Relaxed structures from a DFT study of Co on Sn's site in SnO2 (P42/mnm)

They can include metastable forms and reference structures, such as a clean host or a free molecule. Learned potentials proposed many of the starting structures, and made any amorphous part.

A periodic cell (CoO48Sn23, charge -1, net moment 2 μB), relaxed in DD-RSH-CAM with forces of up to 0.15 eV/Å left:
72
Lattice="9.5187 0 0 0 9.5187 0 0 0 9.6027" pbc="T T T"
O 1.454 1.454 -0.001
O 6.204 1.469 0.003
O 8.051 3.316 0.003
O 0.878 8.641 1.512
O 3.842 0.916 1.6
O 8.606 0.913 1.57
Sn 2.354 2.356 1.579
Sn 7.169 2.351 1.6
O 0.915 3.843 1.603
O 5.689 3.831 1.601
O 3.829 5.69 1.599
O 8.603 5.677 1.601
Sn 2.343 7.176 1.578
Sn 7.165 7.165 1.578
O 5.678 8.606 1.603
Sn 4.758 0.003 3.197
Sn 9.509 0.011 3.158
O 1.465 1.462 3.205
O 6.224 1.455 3.209
O 3.297 3.295 3.192
O 8.065 3.295 3.209
Sn 4.76 4.759 3.186
Sn 9.517 4.761 3.197
O 1.443 6.241 3.188
O 6.225 6.224 3.191
O 3.28 8.075 3.188
O 8.06 8.054 3.205
O 3.852 0.927 4.803
O 8.605 0.914 4.81
Sn 2.385 2.384 4.8
Sn 7.15 2.369 4.808
O 5.682 3.839 4.805
O 0.929 3.852 4.797
O 3.839 5.68 4.795
O 8.592 5.667 4.802
Sn 2.371 7.149 4.792
Sn 7.136 7.135 4.8
O 0.916 8.605 4.79
O 5.668 8.592 4.797
O 6.241 1.443 6.412
O 1.461 1.465 6.395
O 3.296 3.295 6.409
O 8.077 3.278 6.411
Sn 0.004 4.758 6.402
Sn 4.76 4.759 6.413
O 1.455 6.224 6.39
O 6.224 6.224 6.408
O 3.297 8.064 6.391
O 8.056 8.057 6.394
Sn 0.011 9.508 6.441
Sn 4.762 9.516 6.403
O 3.843 0.913 7.996
Sn 7.178 2.343 8.021
Sn 2.356 2.354 8.022
O 0.918 3.842 7.999
O 5.691 3.829 8.001
O 3.831 5.688 7.998
O 8.606 5.676 7.996
Sn 2.352 7.168 8
Sn 7.166 7.163 8.021
O 0.915 8.606 8.029
O 5.678 8.603 7.999
O 8.643 0.878 8.088
Co 0.001 0 9.601
Sn 4.76 0 9.601
O 3.302 3.3 9.601
Sn 0.001 4.759 9.601
Sn 4.76 4.759 9.601
O 1.47 6.203 9.597
O 6.219 6.218 9.601
O 3.317 8.05 9.597
O 8.067 8.064 9.6

A periodic cell (CoO48Sn23, charge -1, net moment 4 μB), relaxed in DD-RSH-CAM:
72
Lattice="9.5187 0 0 0 9.5187 0 0 0 9.6027" pbc="T T T"
O 3.836 0.912 1.599
O 8.608 0.912 1.586
Sn 2.349 2.349 1.584
Sn 7.17 2.35 1.593
O 0.912 3.835 1.6
O 5.687 3.832 1.597
O 3.834 5.686 1.596
O 8.608 5.684 1.599
Sn 2.351 7.169 1.595
Sn 7.171 7.17 1.584
O 0.914 8.606 1.589
O 5.685 8.608 1.6
Sn 0.002 0 3.165
Sn 4.76 0 3.199
O 1.466 1.465 3.21
O 6.216 1.462 3.203
O 3.296 3.295 3.186
O 8.057 3.304 3.203
Sn 0.001 4.76 3.199
Sn 4.76 4.76 3.191
O 1.462 6.214 3.202
O 6.224 6.224 3.186
O 3.305 8.058 3.202
O 8.056 8.054 3.21
O 3.845 0.921 4.8
O 8.604 0.916 4.8
Sn 2.388 2.387 4.8
Sn 7.147 2.373 4.801
O 0.922 3.844 4.8
O 5.679 3.84 4.8
O 3.841 5.678 4.8
O 8.598 5.675 4.8
Sn 2.374 7.146 4.798
Sn 7.133 7.132 4.8
O 0.917 8.603 4.8
O 5.676 8.598 4.8
Sn 0 0 6.434
Sn 4.76 0 6.401
O 1.465 1.465 6.39
O 6.215 1.461 6.397
O 3.296 3.295 6.414
O 8.059 3.304 6.397
Sn 0.001 4.759 6.401
Sn 4.761 4.759 6.409
O 1.463 6.215 6.397
O 6.224 6.224 6.414
O 3.305 8.056 6.397
O 8.055 8.054 6.389
O 3.835 0.911 8
O 8.606 0.913 8.011
Sn 2.35 2.349 8.016
Sn 7.17 2.35 8.005
O 0.913 3.835 8
O 5.686 3.833 8.003
O 3.833 5.686 8.003
O 8.609 5.684 7.999
Sn 2.351 7.169 8.007
Sn 7.171 7.17 8.016
O 0.913 8.607 8.013
O 5.685 8.607 8
Co 0.001 0 9.601
Sn 4.76 0 9.601
O 1.425 1.424 9.601
O 6.205 1.468 9.601
O 3.289 3.288 9.601
O 8.052 3.315 9.601
Sn 0.001 4.759 9.601
Sn 4.76 4.759 9.601
O 1.469 6.204 9.602
O 6.232 6.231 9.601
O 3.316 8.051 9.602
O 8.096 8.095 9.601

A periodic cell (CoO48Sn23, net moment 3 μB), relaxed in DD-RSH-CAM:
72
Lattice="9.5187 0 0 0 9.5187 0 0 0 9.6027" pbc="T T T"
O 8.629 0.89 1.543
O 0.891 8.629 1.542
O 3.84 0.916 1.599
Sn 2.358 2.357 1.583
Sn 7.146 2.374 1.586
O 0.917 3.84 1.599
O 5.684 3.836 1.599
O 3.837 5.682 1.599
O 8.604 5.679 1.599
Sn 2.376 7.144 1.585
Sn 7.162 7.162 1.583
O 5.68 8.603 1.599
Sn 0.001 0.001 3.183
Sn 4.761 0 3.196
O 6.242 1.446 3.192
O 1.457 1.458 3.204
O 3.296 3.294 3.19
O 8.073 3.277 3.192
Sn 0.001 4.759 3.196
Sn 4.761 4.759 3.195
O 1.448 6.241 3.19
O 6.226 6.224 3.19
O 3.279 8.072 3.19
O 8.062 8.063 3.203
O 3.852 0.925 4.8
O 8.604 0.916 4.801
Sn 2.387 2.386 4.8
Sn 7.146 2.374 4.801
O 5.683 3.836 4.8
O 0.926 3.851 4.8
O 3.837 5.682 4.8
O 8.594 5.668 4.8
Sn 2.375 7.145 4.799
Sn 7.133 7.133 4.8
O 0.917 8.603 4.798
O 5.669 8.593 4.8
Sn 0.002 -0.001 6.416
Sn 4.76 0 6.403
O 6.242 1.446 6.41
O 1.458 1.456 6.396
O 3.295 3.295 6.41
O 8.073 3.278 6.41
Sn 0.001 4.76 6.403
Sn 4.76 4.76 6.405
O 1.447 6.241 6.408
O 6.225 6.225 6.41
O 3.278 8.072 6.408
O 8.064 8.061 6.396
O 3.84 0.916 8.001
Sn 2.358 2.357 8.017
Sn 7.145 2.375 8.015
O 0.917 3.84 8.001
O 5.683 3.836 8.001
O 3.837 5.683 8
O 8.604 5.679 8.001
Sn 2.375 7.145 8.014
Sn 7.162 7.162 8.017
O 5.68 8.603 8.001
O 8.63 0.889 8.057
O 0.891 8.629 8.057
Co 0.001 0 9.601
Sn 4.76 0 9.601
O 1.43 1.429 9.601
O 6.213 1.466 9.601
O 3.295 3.294 9.601
O 8.054 3.307 9.601
Sn 0.001 4.759 9.601
Sn 4.76 4.759 9.601
O 1.466 6.212 9.601
O 6.226 6.225 9.601
O 3.308 8.053 9.601
O 8.091 8.09 9.601

A periodic cell (CoO48Sn23, net moment 5 μB), relaxed in DD-RSH-CAM with forces of up to 0.13 eV/Å left:
72
Lattice="9.5187 0 0 0 9.5187 0 0 0 9.6027" pbc="T T T"
O 1.399 1.416 0.017
O 6.215 1.469 0.019
O 8.05 3.305 0.019
O 1.468 6.208 -0.001
O 3.311 8.051 -0.001
O 8.104 8.12 0.017
O 3.84 0.917 1.6
O 8.594 0.926 1.554
Sn 2.363 2.358 1.583
Sn 7.044 2.476 1.591
O 0.908 3.827 1.6
O 5.63 3.889 1.593
O 3.821 5.699 1.599
O 8.602 5.68 1.6
Sn 2.355 7.165 1.593
Sn 7.162 7.157 1.583
O 0.906 8.613 1.583
O 5.693 8.612 1.6
O 1.439 1.455 3.193
O 6.231 1.46 3.175
O 3.285 3.297 3.19
O 8.06 3.289 3.175
Sn 0.007 4.763 3.198
Sn 4.733 4.787 3.206
O 1.458 6.227 3.207
O 6.222 6.234 3.19
O 3.293 8.061 3.207
O 8.065 8.081 3.193
Sn 0.089 9.431 3.242
Sn 4.757 9.513 3.198
O 3.844 0.926 4.794
O 8.622 0.897 4.781
Sn 2.384 2.39 4.803
Sn 7.157 2.362 4.793
O 0.913 3.837 4.796
O 5.686 3.834 4.785
O 3.848 5.671 4.814
O 8.594 5.676 4.794
Sn 2.397 7.122 4.815
Sn 7.13 7.135 4.803
O 0.945 8.574 4.848
O 5.682 8.607 4.796
Sn 4.758 0.003 6.401
Sn 9.514 0.006 6.439
O 1.463 1.461 6.39
O 6.227 1.456 6.394
O 3.299 3.292 6.414
O 8.063 3.293 6.394
Sn 4.783 4.736 6.412
Sn 9.517 4.761 6.401
O 1.469 6.203 6.402
O 6.228 6.221 6.414
O 3.317 8.051 6.402
O 8.058 8.057 6.39
O 3.833 0.915 8.005
O 8.618 0.902 8.018
Sn 7.177 2.343 8.006
Sn 2.345 2.351 8.015
O 0.9 3.826 8.004
O 5.692 3.828 8.019
O 3.835 5.685 7.989
O 8.605 5.687 8.005
Sn 2.365 7.155 8.002
Sn 7.168 7.175 8.015
O 0.927 8.593 7.998
O 5.694 8.62 8.004
Co 0.065 9.455 9.523
O 3.279 3.292 9.597
Sn 0.006 4.763 9.602
Sn 4.728 4.792 9.582
O 6.228 6.241 9.597
Sn 4.756 9.514 9.602

A periodic cell (CoO48Sn23, charge +3, net moment 4 μB), relaxed in HSE06 with forces of up to 0.37 eV/Å left:
72
Lattice="9.5187 0 0 0 9.5187 0 0 0 9.6027" pbc="T T T"
O 6.272 1.444 0.021
O 3.206 3.204 0.01
O 1.441 6.276 0.026
O 0.643 0.791 0.948
O 0.929 9.004 1.446
O 8.881 0.985 1.535
O 3.792 0.939 1.576
Sn 7.09 2.507 1.571
O 0.938 3.793 1.58
O 5.615 3.84 1.585
O 3.852 5.598 1.586
O 8.588 5.668 1.584
Sn 2.523 7.067 1.569
Sn 7.094 7.094 1.598
O 5.667 8.587 1.585
Sn 2.486 2.488 1.745
O 6.315 1.422 3.129
O 1.422 6.316 3.124
O 8.104 8.094 3.133
Sn 4.779 0.01 3.186
O 1.477 1.469 3.23
O 8.079 3.296 3.169
Sn 0.007 4.779 3.188
Sn 4.807 4.791 3.228
O 6.24 6.236 3.207
O 3.277 8.091 3.158
Sn 0.006 0.002 3.335
O 3.354 3.349 3.284
O 3.86 0.934 4.782
O 8.611 0.947 4.836
Sn 2.377 2.376 4.808
Sn 7.14 2.39 4.791
O 0.938 3.859 4.78
O 5.716 3.853 4.788
O 3.859 5.714 4.779
O 8.613 5.706 4.778
Sn 2.394 7.134 4.789
Sn 7.186 7.185 4.785
O 0.951 8.605 4.834
O 5.701 8.607 4.774
O 3.349 3.349 6.321
Sn 0.019 0.017 6.419
O 1.489 1.487 6.43
O 6.217 1.462 6.391
O 8.07 3.304 6.394
Sn 0.002 4.765 6.383
Sn 4.789 4.791 6.376
O 1.471 6.211 6.393
O 6.219 6.218 6.35
O 3.308 8.064 6.392
O 8.068 8.067 6.414
Sn 4.769 9.516 6.385
Sn 2.498 2.497 7.88
Sn 7.079 7.078 7.95
O 3.792 0.934 8.02
O 8.621 0.923 7.995
Sn 7.152 2.373 7.984
O 0.938 3.794 8.022
O 5.642 3.797 7.992
O 3.803 5.637 7.998
O 8.609 5.676 7.991
Sn 2.382 7.148 7.987
O 0.932 8.614 7.991
O 5.674 8.602 7.993
Co 9.197 9.185 9.248
Sn 4.78 0.013 9.59
O 8.076 3.308 9.589
Sn 4.758 4.745 9.563
Sn 0.012 4.778 9.592
O 6.192 6.187 9.583
O 7.978 7.976 9.574
O 3.311 8.07 9.597

A periodic cell (CoO48Sn23, charge +2, net moment 7 μB), relaxed in HSE06:
72
Lattice="9.5187 0 0 0 9.5187 0 0 0 9.6027" pbc="T T T"
O 1.401 1.426 0.003
O 6.211 1.458 -0.001
O 8.062 3.308 -0.001
O 1.457 6.218 0.022
O 3.301 8.063 0.022
O 8.094 8.119 0.003
O 8.651 0.869 1.508
O 0.923 8.596 1.521
O 3.8 0.909 1.584
Sn 7.154 2.366 1.585
O 0.924 3.815 1.584
O 5.694 3.826 1.601
O 3.891 5.629 1.595
O 8.611 5.72 1.584
Sn 2.473 7.046 1.599
O 5.705 8.596 1.584
Sn 2.442 2.443 1.651
Sn 7.077 7.077 1.651
Sn 4.764 0.001 3.201
Sn 9.457 0.063 3.24
O 1.456 1.437 3.161
O 6.243 1.436 3.184
O 3.313 3.302 3.237
O 8.083 3.276 3.184
Sn 4.783 4.737 3.223
Sn 0 4.756 3.2
O 1.448 6.236 3.176
O 6.217 6.206 3.237
O 3.284 8.072 3.176
O 8.083 8.064 3.161
O 3.829 0.912 4.792
O 8.582 0.938 4.838
Sn 2.358 2.351 4.799
Sn 7.128 2.392 4.806
O 0.926 3.832 4.795
O 5.683 3.836 4.809
O 3.824 5.695 4.787
O 8.608 5.691 4.792
Sn 2.363 7.156 4.804
Sn 7.169 7.162 4.799
O 0.898 8.622 4.803
O 5.687 8.594 4.795
Sn 4.76 0 6.396
O 1.466 1.453 6.418
O 6.205 1.459 6.404
O 3.311 3.313 6.359
O 8.061 3.315 6.404
Sn 0.001 4.76 6.396
Sn 4.741 4.779 6.39
O 1.44 6.24 6.418
O 6.207 6.209 6.359
O 3.28 8.08 6.418
O 8.067 8.053 6.418
Sn 9.512 0.008 6.453
Sn 2.436 2.434 7.936
Sn 7.086 7.084 7.936
O 3.802 0.907 8.018
O 8.599 0.921 8.035
Sn 7.151 2.369 7.997
O 0.922 3.815 8.015
O 5.683 3.837 7.985
O 3.838 5.682 8.019
O 8.612 5.718 8.018
Sn 2.364 7.155 8.019
O 5.705 8.598 8.015
O 0.879 8.64 8.126
Sn 4.763 0.005 9.599
Co 9.474 0.045 9.567
O 3.289 3.275 9.595
Sn 4.794 4.726 9.585
Sn 9.514 4.756 9.599
O 6.245 6.23 9.595

A periodic cell (CoO48Sn23, charge +1, net moment 6 μB), relaxed in HSE06 with forces of up to 0.24 eV/Å left:
72
Lattice="9.5187 0 0 0 9.5187 0 0 0 9.6027" pbc="T T T"
Sn 4.768 0.001 -0.001
O 1.39 1.356 0.014
O 1.466 6.209 0.02
O 3.295 8.068 0.023
O 8.081 8.063 0.01
O 8.621 0.901 1.544
O 3.802 0.912 1.587
Sn 2.433 2.428 1.638
Sn 7.166 2.356 1.59
O 0.925 3.807 1.583
O 5.691 3.817 1.599
O 3.884 5.624 1.596
O 8.611 5.689 1.601
Sn 2.467 7.051 1.597
Sn 7.136 7.136 1.605
O 0.921 8.567 1.575
O 5.679 8.597 1.6
Sn 4.761 0.001 3.202
Sn 9.452 0.089 3.22
O 1.471 1.453 3.174
O 6.225 1.45 3.199
O 3.325 3.311 3.224
O 8.073 3.283 3.201
Sn 4.809 4.75 3.221
Sn 9.513 4.751 3.199
O 1.459 6.217 3.178
O 6.238 6.226 3.203
O 3.291 8.064 3.178
O 8.089 8.072 3.179
O 3.833 0.916 4.797
O 8.589 0.949 4.841
Sn 2.379 2.371 4.799
Sn 7.124 2.392 4.813
O 0.928 3.834 4.794
O 5.695 3.856 4.82
O 3.843 5.708 4.784
O 8.607 5.686 4.795
Sn 2.36 7.159 4.796
Sn 7.162 7.154 4.803
O 0.908 8.632 4.779
O 5.685 8.594 4.796
Sn 0.025 0 6.436
O 1.474 1.477 6.408
O 6.2 1.461 6.41
O 3.317 3.324 6.373
O 8.062 3.308 6.407
Sn 0.002 4.757 6.398
Sn 4.751 4.807 6.401
O 1.453 6.224 6.402
O 6.226 6.23 6.398
O 3.285 8.072 6.404
O 8.068 8.07 6.406
Sn 4.757 9.512 6.401
O 3.798 0.91 8.019
O 8.601 0.921 8.022
Sn 2.425 2.426 7.955
Sn 7.149 2.375 8.004
O 0.923 3.81 8.017
O 5.676 3.832 7.982
O 3.823 5.689 8.021
O 8.616 5.691 8.001
Sn 7.146 7.138 7.99
Sn 2.344 7.174 8.012
O 0.892 8.627 8.049
O 5.683 8.6 8.007
Co 9.306 9.445 9.513
O 6.205 1.463 9.599
O 3.291 3.277 9.598
O 8.058 3.314 9.599
Sn 4.802 4.737 9.58
Sn 9.511 4.764 9.6
O 6.236 6.222 9.599

A periodic cell (CoO48Sn23, net moment 5 μB), relaxed in HSE06 with forces of up to 0.16 eV/Å left:
72
Lattice="9.5187 0 0 0 9.5187 0 0 0 9.6027" pbc="T T T"
O 1.393 1.412 0.018
O 6.212 1.464 0.018
O 8.056 3.307 0.018
Sn 0.005 4.762 0.001
O 8.107 8.126 0.018
Sn 4.758 9.514 0.001
O 3.836 0.92 1.601
O 8.593 0.927 1.554
Sn 2.36 2.358 1.587
Sn 7.059 2.461 1.591
O 0.912 3.827 1.601
O 5.639 3.881 1.595
O 3.819 5.701 1.598
O 8.599 5.684 1.601
Sn 2.354 7.166 1.594
Sn 7.162 7.16 1.587
O 0.91 8.61 1.575
O 5.693 8.608 1.601
O 1.436 1.458 3.195
O 6.23 1.454 3.176
O 3.289 3.301 3.189
O 8.065 3.29 3.177
Sn 0.006 4.761 3.199
Sn 4.734 4.786 3.205
O 1.455 6.224 3.207
O 6.219 6.23 3.189
O 3.296 8.065 3.207
O 8.062 8.084 3.195
Sn 0.08 9.44 3.224
Sn 4.758 9.514 3.199
O 3.84 0.928 4.793
O 8.62 0.9 4.776
Sn 2.385 2.391 4.803
Sn 7.159 2.361 4.792
O 0.916 3.837 4.799
O 5.69 3.83 4.781
O 3.846 5.673 4.817
O 8.591 5.679 4.793
Sn 2.396 7.124 4.812
Sn 7.128 7.134 4.803
O 0.944 8.576 4.841
O 5.683 8.604 4.799
Sn 4.758 0.007 6.402
Sn 9.51 0.01 6.433
O 1.461 1.459 6.391
O 6.225 1.456 6.395
O 3.301 3.296 6.415
O 8.064 3.295 6.395
Sn 4.788 4.732 6.411
Sn 9.512 4.762 6.402
O 1.465 6.201 6.402
O 6.224 6.219 6.415
O 3.319 8.054 6.402
O 8.061 8.059 6.391
O 3.827 0.916 8.008
O 8.618 0.901 8.02
Sn 7.177 2.343 8.009
Sn 2.344 2.353 8.014
O 0.901 3.825 8.003
O 5.695 3.825 8.023
O 3.835 5.684 7.987
O 8.603 5.693 8.008
Sn 2.366 7.153 8.003
Sn 7.167 7.175 8.014
O 0.925 8.595 7.999
O 5.695 8.618 8.003
Co 0.064 9.456 9.522
O 3.281 3.294 9.599
Sn 4.731 4.789 9.587
O 1.469 6.203 9.601
O 6.226 6.239 9.599
O 3.316 8.051 9.601

A periodic cell (CoO48Sn23, charge +3, net moment 2 μB), relaxed in DD-RSH-CAM with forces of up to 0.27 eV/Å left:
72
Lattice="9.5187 0 0 0 9.5187 0 0 0 9.6027" pbc="T T T"
O 3.218 3.188 0.004
O 1.469 6.233 0.004
O 1.407 0.494 0.665
O 1.065 8.994 1.379
O 8.542 0.896 1.55
O 3.829 0.937 1.596
Sn 7.125 2.387 1.594
O 0.937 3.789 1.575
O 5.661 3.808 1.603
O 3.887 5.573 1.569
O 8.612 5.68 1.585
Sn 2.529 7.002 1.57
Sn 7.112 7.104 1.608
O 5.671 8.589 1.589
Sn 2.475 2.457 1.729
O 1.434 6.279 3.13
O 3.267 8.075 3.138
O 8.119 8.084 3.145
Sn 4.776 0.001 3.2
Sn 9.417 0.143 3.235
O 1.438 1.5 3.208
O 6.214 1.469 3.202
O 8.063 3.291 3.188
Sn 4.807 4.78 3.222
Sn 9.508 4.755 3.19
O 6.243 6.236 3.209
O 3.342 3.331 3.27
O 3.813 0.897 4.795
O 8.555 0.992 4.82
Sn 2.37 2.372 4.801
Sn 7.096 2.426 4.8
O 0.93 3.853 4.793
O 5.701 3.889 4.801
O 3.841 5.737 4.774
O 8.622 5.71 4.785
Sn 2.346 7.182 4.777
Sn 7.189 7.179 4.787
O 5.697 8.601 4.792
O 0.89 8.68 4.769
O 3.352 3.35 6.303
Sn 4.759 -0.001 6.39
Sn 9.471 0.081 6.363
O 1.476 1.468 6.445
O 6.202 1.472 6.403
O 8.054 3.316 6.399
Sn 4.789 4.821 6.359
Sn 9.511 4.766 6.386
O 1.451 6.244 6.404
O 6.239 6.242 6.371
O 3.272 8.069 6.412
O 8.097 8.082 6.431
Sn 2.518 2.517 7.861
O 3.766 0.916 8.019
O 8.624 0.962 8.013
Sn 7.13 2.406 7.987
O 0.947 3.802 8.012
O 5.644 3.815 7.967
O 3.848 5.597 8.015
O 8.624 5.69 7.997
Sn 2.46 7.053 7.99
Sn 7.106 7.103 7.973
O 5.664 8.598 7.994
O 0.851 8.573 8.052
Co 9.002 9.496 9.528
Sn 4.773 0.008 9.597
O 6.224 1.457 9.58
O 8.048 3.308 9.593
Sn 4.837 4.698 9.587
Sn 9.51 4.753 9.596
O 6.225 6.197 9.589
O 3.306 8.036 9.59
O 8.021 8.024 9.592

A periodic cell (CoO48Sn23, charge +2, net moment 3 μB), relaxed in DD-RSH-CAM with forces of up to 0.16 eV/Å left:
72
Lattice="9.5187 0 0 0 9.5187 0 0 0 9.6027" pbc="T T T"
O 8.652 0.879 1.485
O 0.881 8.651 1.484
O 3.818 0.922 1.584
Sn 7.137 2.383 1.586
O 0.922 3.818 1.585
O 5.674 3.847 1.598
O 3.848 5.673 1.597
O 8.596 5.702 1.586
Sn 2.384 7.136 1.585
O 5.702 8.595 1.587
Sn 2.451 2.451 1.666
Sn 7.071 7.071 1.669
O 6.246 1.438 3.18
O 1.463 1.464 3.172
O 3.313 3.312 3.246
O 8.082 3.271 3.18
Sn -0.001 4.759 3.201
Sn 4.762 4.761 3.217
O 1.439 6.245 3.179
O 6.208 6.207 3.243
O 3.272 8.081 3.18
O 8.056 8.057 3.177
Sn 0 9.518 3.175
Sn 4.759 9.517 3.201
O 3.841 0.923 4.799
O 8.607 0.91 4.8
Sn 2.353 2.352 4.8
Sn 7.145 2.374 4.8
O 0.923 3.84 4.8
O 5.687 3.827 4.8
O 3.828 5.686 4.8
O 8.598 5.677 4.8
Sn 2.375 7.144 4.8
Sn 7.164 7.163 4.8
O 0.911 8.606 4.799
O 5.678 8.597 4.8
Sn 0 0 6.424
O 6.246 1.438 6.42
O 1.464 1.462 6.428
O 3.313 3.312 6.354
O 8.082 3.271 6.42
Sn 0 4.758 6.398
Sn 4.762 4.761 6.383
O 1.439 6.245 6.42
O 6.208 6.207 6.357
O 3.272 8.081 6.419
O 8.058 8.055 6.422
Sn 4.76 9.517 6.398
Sn 2.452 2.45 7.933
Sn 7.072 7.07 7.931
O 3.819 0.921 8.015
Sn 7.137 2.383 8.015
O 0.923 3.817 8.015
O 5.674 3.847 8.002
O 3.848 5.673 8.002
O 8.596 5.701 8.013
Sn 2.384 7.136 8.014
O 5.703 8.595 8.013
O 8.652 0.88 8.115
O 0.88 8.651 8.115
O 1.423 1.422 9.601
O 6.216 1.458 9.601
O 3.279 3.278 9.601
O 8.06 3.306 9.602
Sn 4.757 4.756 9.601
Sn 9.517 4.762 9.601
O 1.459 6.215 9.601
O 6.241 6.24 9.601
O 3.307 8.059 9.601
O 8.099 8.098 9.601
Sn 4.763 9.516 9.601
Co 9.515 9.514 9.601

A periodic cell (CoO48Sn23, charge +2, net moment 7 μB), relaxed in DD-RSH-CAM with forces of up to 0.20 eV/Å left:
72
Lattice="9.5187 0 0 0 9.5187 0 0 0 9.6027" pbc="T T T"
Sn 4.764 0.005 0.001
Co 9.464 0.055 0.048
O 3.289 3.273 0.004
Sn 4.797 4.723 0.018
Sn 9.515 4.755 0.001
O 6.247 6.231 0.004
O 0.875 8.644 1.485
O 3.804 0.913 1.58
O 8.595 0.925 1.575
Sn 7.152 2.367 1.604
O 0.926 3.824 1.587
O 5.68 3.84 1.615
O 3.838 5.682 1.582
O 8.607 5.715 1.581
Sn 2.354 7.166 1.582
O 5.696 8.594 1.587
Sn 2.446 2.449 1.672
Sn 7.071 7.073 1.673
Sn 9.514 0.006 3.141
Sn 4.757 0.003 3.204
O 1.472 1.465 3.181
O 6.203 1.463 3.195
O 3.312 3.317 3.246
O 8.057 3.317 3.195
Sn 4.739 4.78 3.211
Sn 9.517 4.762 3.204
O 1.442 6.242 3.185
O 6.203 6.208 3.247
O 8.055 8.048 3.181
O 3.278 8.078 3.185
O 3.829 0.909 4.809
O 8.581 0.939 4.755
Sn 2.357 2.351 4.8
Sn 7.126 2.393 4.791
O 0.924 3.835 4.805
O 5.681 3.838 4.789
O 3.827 5.692 4.812
O 8.61 5.69 4.809
Sn 2.362 7.158 4.798
Sn 7.169 7.162 4.8
O 0.891 8.628 4.8
O 5.685 8.596 4.805
Sn 4.766 0.002 6.398
Sn 9.441 0.079 6.353
O 1.46 1.445 6.439
O 6.244 1.441 6.413
O 3.317 3.302 6.356
O 8.079 3.276 6.413
Sn 4.787 4.732 6.372
Sn -0.001 4.753 6.398
O 1.456 6.231 6.426
O 6.217 6.203 6.356
O 3.289 8.064 6.425
O 8.075 8.06 6.439
Sn 2.457 2.454 7.938
Sn 7.065 7.063 7.938
O 3.806 0.911 8.014
Sn 7.16 2.359 8.015
O 0.929 3.818 8.016
O 5.694 3.825 7.999
O 3.9 5.62 8.004
O 8.608 5.713 8.014
Sn 2.489 7.031 7.999
O 5.702 8.591 8.015
O 8.651 0.869 8.082
O 0.925 8.595 8.082
O 1.418 1.434 9.594
O 6.216 1.455 9.601
O 8.065 3.303 9.601
O 1.46 6.22 9.574
O 3.299 8.06 9.574
O 8.086 8.102 9.594

A periodic cell (CoO48Sn23, charge +1, net moment 2 μB), relaxed in DD-RSH-CAM with forces of up to 0.58 eV/Å left:
72
Lattice="9.5187 0 0 0 9.5187 0 0 0 9.6027" pbc="T T T"
O 1.426 1.44 0.009
O 6.236 1.452 0.028
O 8.049 3.31 0.024
O 8.144 8.171 0.014
O 3.843 0.916 1.599
O 8.591 0.974 1.621
Sn 2.377 2.374 1.602
Sn 7.036 2.49 1.602
O 0.901 3.827 1.602
O 5.623 3.902 1.592
O 3.825 5.7 1.596
O 8.596 5.712 1.583
Sn 2.355 7.168 1.589
O 0.903 8.623 1.55
O 5.718 8.609 1.589
Sn 7.084 7.087 1.651
Sn 4.758 -0.001 3.204
O 1.436 1.448 3.182
O 6.224 1.465 3.178
O 3.277 3.29 3.198
O 8.046 3.316 3.181
Sn 0.007 4.77 3.201
Sn 4.707 4.768 3.218
O 1.452 6.237 3.198
O 6.194 6.208 3.228
O 3.297 8.062 3.2
O 8.052 8.067 3.176
Sn 0.085 9.421 3.231
O 3.839 0.922 4.797
O 8.616 0.886 4.78
Sn 2.365 2.37 4.802
Sn 7.158 2.364 4.796
O 0.911 3.835 4.794
O 5.669 3.815 4.785
O 3.826 5.657 4.817
O 8.597 5.687 4.795
Sn 2.399 7.124 4.814
Sn 7.139 7.144 4.8
O 0.935 8.569 4.843
O 5.691 8.607 4.796
Sn 4.763 0.002 6.399
Sn 9.502 0.001 6.431
O 6.237 1.448 6.404
O 1.459 1.455 6.401
O 3.293 3.285 6.402
O 8.063 3.299 6.4
Sn 4.766 4.711 6.402
Sn 0.004 4.763 6.398
O 1.465 6.21 6.407
O 6.203 6.192 6.371
O 3.326 8.048 6.406
O 8.046 8.04 6.406
Sn 7.092 7.089 7.942
O 3.841 0.915 8.005
O 8.638 0.892 8.039
Sn 7.185 2.341 8.011
Sn 2.369 2.374 7.991
O 0.899 3.826 8.003
O 5.691 3.831 8.026
O 3.848 5.679 7.987
O 8.597 5.706 8.016
Sn 2.377 7.145 7.999
O 0.934 8.6 8.004
O 5.725 8.61 8.019
Co 0.233 0.043 9.481
O 3.272 3.287 9.6
Sn 0.011 4.755 9.6
Sn 4.711 4.782 9.583
O 1.459 6.215 9.597
O 6.243 6.255 9.599
O 3.315 8.053 9.598
Sn 4.753 9.518 9.601
